{"formula": "gamma-cuprous bromide", "xc": "RPBE", "zone-center transverse-optic mode frequency ω_TO [cm⁻¹]": 95.1, "observed": "zone-centre TO phonon = 125 cm⁻¹ (zincblende)"}
{"formula": "tolbachite (cupric chloride)", "xc": "r2SCAN0", "unit-cell parameter a [angstrom]": 6.896, "cell length b [angstrom]": 3.305, "lattice constant c [angstrom]": 6.809, "lattice angle β [deg]": 117.94, "observed": "a = 6.904, b = 3.3, c = 6.824 Å (298 K, powder X-ray diffraction, on the paper's own axes)"}
{"formula": "KBO2", "sg": "R-3c", "xc": "HSE06+D3", "unit-cell parameter a [angstrom]": 12.695, "lattice constant c [angstrom]": 7.100, "observed": "a = 12.79, c = 7.33 Å"}
{"formula": "CsCl-type TmAu", "sg": "Pm-3m", "case": "on the r2SCAN structure", "xc": "RPA", "formation energy per atom [eV/atom]": -0.88}
{"formula": "powellite (calcium molybdate)", "xc": "PBE+U", "remark": "the highest polar mode's", "zone-center transverse-optic mode frequency ω_TO [cm⁻¹]": 773}
{"formula": "Heusler Ru2TiSn", "sg": "Fm-3m", "xc": "PBE", "V/N [Å³ per atom]": 15.6}
{"formula": "EuZnGeS4", "sg": "Fddd, no. 70", "xc": "HSEsol", "unit-cell parameter a [angstrom]": 12.086, "cell length b [angstrom]": 20.430, "lattice constant c [angstrom]": 20.372, "observed": "a = 12.234, b = 20.398, c = 20.682 Å (296 K, diffraction, on the paper's own axes)"}
{"formula": "Ag2MoO4", "sg": "Fd-3m", "xc": "r²SCAN", "unit-cell parameter a [angstrom]": 9.300, "observed": "a = 9.26 Å (spinel)"}
{"formula": "tarapacaite (potassium chromate(VI))", "xc": "r²SCAN", "highest Γ phonon frequency (with NAC) [cm⁻¹]": 992}
{"formula": "Li2BeF4", "sg": "R-3", "xc": "HSE06", "computed bandgap energy [eV]": 9.96}
{"formula": "thallium selenoiodide", "sg": "P4/mnc, no. 128", "case": "geometry from r2SCAN plus rVV10 nonlocal correlation", "xc": "HSE06", "computed smallest direct band-gap energy E_g,dir [eV]": 1.91, "observed": "band gap = 1.86 eV (tetragonal, direct)"}
{"formula": "antifluorite K2Se", "sg": "Fm-3m", "xc": "B3LYP", "computed bandgap energy [eV]": 3.27}
{"formula": "zinc-blende InAs", "sg": "F-43m", "xc": "PBE+D3", "zone-center transverse-optic mode frequency ω_TO [cm⁻¹]": 209, "observed": "zone-centre TO phonon = 220 cm⁻¹ (298 K, X-ray thermal diffuse scattering)"}
{"formula": "perovskite potassium copper trifluoride", "sg": "I4/mcm, no. 140", "xc": "revPBE+D3", "computed bandgap energy [eV]": 0.44}
{"formula": "Hf5Sn3", "sg": "P63/mcm", "xc": "BEEF-vdW, with its ensemble's spread", "formation energy per atom [eV/atom]": -0.32}
{"formula": "chalcopyrite silver gallium diselenide", "xc": "r²SCAN", "atomization energy per atom [eV/atom]": 3.23, "observed": "cohesive energy = 3.651 eV per atom (mass spectrometry)"}
{"formula": "alpha-chromium metal", "xc": "PBE0", "unit-cell parameter a [angstrom]": 3.048, "observed": "a = 2.878 Å (bcc)"}
{"formula": "europium palladium silicide EuPd2Si2", "sg": "I4/mmm, no. 139", "xc": "r2SCAN, harmonic", "remark": "the same as without the splitting, since it is a metal in r²SCAN", "highest Γ phonon frequency (with NAC) [cm⁻¹]": 361}
{"formula": "Gd-In compound GdIn3", "sg": "Pm-3m, no. 221", "xc": "r²SCAN", "unit-cell parameter a [angstrom]": 4.643, "observed": "a = 4.607 Å (single crystal, 295 K, X-ray diffraction)"}
{"formula": "spinel MnFe2O4", "sg": "Fd-3m", "xc": "PBEsol+U", "remark": "on the crystal relaxed again in that, with a U of 3.5 eV on Fe and 3.9 eV on Mn", "static dielectric constant ε_0": 19.4, "observed": "static permittivity = 15 (jacobsite, mineral, radio to microwave frequency)"}
{"formula": "cobalt tin sulfide Co3Sn2S2", "sg": "R-3m, no. 166", "xc": "PBE+D3", "magnetization M [μ_B/atom]": 0.14, "observed": "saturation moment per atom = 0.1412 μB (single crystal, 50 K, saturation magnetisation from M-H loop)"}
{"formula": "titanium oxybromide", "sg": "Pmmn, no. 59", "xc": "rVV10", "formation energy per atom [eV/atom]": -2.22}
{"formula": "tetragonal cesium superoxide", "xc": "r2SCAN+D4", "computed bandgap energy [eV]": 0.28}
{"formula": "γ-TiAl", "sg": "P4/mmm", "xc": "r2SCAN+D3", "magnetization M [μ_B/atom]": 0.00}
{"formula": "alpha-nickel monosulfide", "sg": "P6_3/mmc, no. 194", "xc": "HSE06", "unit-cell parameter a [angstrom]": 3.485, "lattice constant c [angstrom]": 5.536, "observed": "a = 9.616 Å (hexagonal)"}
{"formula": "NaIn(TeO3)2", "sg": "Pbca", "xc": "optB88-vdW", "unit-cell parameter a [angstrom]": 8.219, "cell length b [angstrom]": 13.748, "lattice constant c [angstrom]": 10.772, "observed": "a = 8.265, b = 13.568, c = 10.673 Å (298 K, diffraction, on the paper's own axes)"}
{"formula": "tetragonal dimolybdenum nitride", "xc": "PBE+U", "V/N [Å³ per atom]": 14.3, "observed": "volume = 11.76 Å³/atom (diffraction)"}
{"formula": "iridium(IV) sulfide", "sg": "Pnma, no. 62", "case": "at the r2SCAN geometry", "xc": "evGW0", "computed smallest direct band-gap energy E_g,dir [eV]": 1.16, "observed": "optical gap = 0.9 eV (300 K, direct)"}
{"formula": "stephanite (Ag5SbS4)", "xc": "MS2", "remark": "it relaxed far from the starting structure", "computed smallest direct band-gap energy E_g,dir [eV]": 0.79, "observed": "band gap = 1.62 eV (stephanite, powder, diffuse reflectance spectroscopy)"}
{"formula": "ferric oxychloride", "sg": "Pmmn, no. 59", "xc": "vdW-DF3-opt2, under hydrostatic pressure", "incompressibility [GPa]": 30, "observed": "bulk modulus = 45 GPa (FeOCl type, 6 K, XRD equation of state)"}
{"formula": "RhSn2", "sg": "I4/mcm", "xc": "r2SCAN+rVV10", "formation energy per atom [eV/atom]": -0.40}
{"formula": "cesium mercury selenide Cs2HgSe2", "sg": "Pbam, no. 55", "xc": "revPBE+D3", "formation energy per atom [eV/atom]": -0.84}